According to GGA-PBEsol, D019 Fe3Ge (P6_3/mmc) has a volume of 11.5 Å³ per atom. As measured, it has a volume of 12.21 Å³/atom (diffraction).
According to GGA-PBEsol, rhombohedral Pt3Ni5 (R3m) has a volume of 12.5 Å³ per atom.